Calculated properties

Task: estimate the DFT-PBE result for orthorhombic TiCoSi (titanium cobalt silicide) in #62 (uniaxially strained by +1.5% along [010]).
Answer: lattice constant a 6.096 Å, lattice constant b 3.768 Å, lattice constant c 6.866 Å, density 5.680 g/cm³, mean distance to the nearest neighbour 2.408 Å and shortest distance from Si to its first shell of neighbours 2.298 Å
In the lab, TiCoSi (Pnma) shows a = 6.1 Å (powder, Guinier X-ray diffraction, on the paper's own axes).

Task: estimate the DFT-r2SCAN result for hexagonal HfRhGe (hafnium rhodium germanide) in #189 (uniaxially strained by +1% along [0001]).
Answer: lattice constant a 6.545 Å, lattice constant c 3.953 Å, density 12.03 g/cm³, mean distance to the nearest neighbour 2.603 Å, shortest distance from Hf to its first shell of neighbours 2.775 Å and longest distance from Hf to its first shell of neighbours 3.374 Å
Experiment gives unstrained HfRhGe (P-62m) a = 6.591, c = 3.882 Å (X-ray powder diffraction).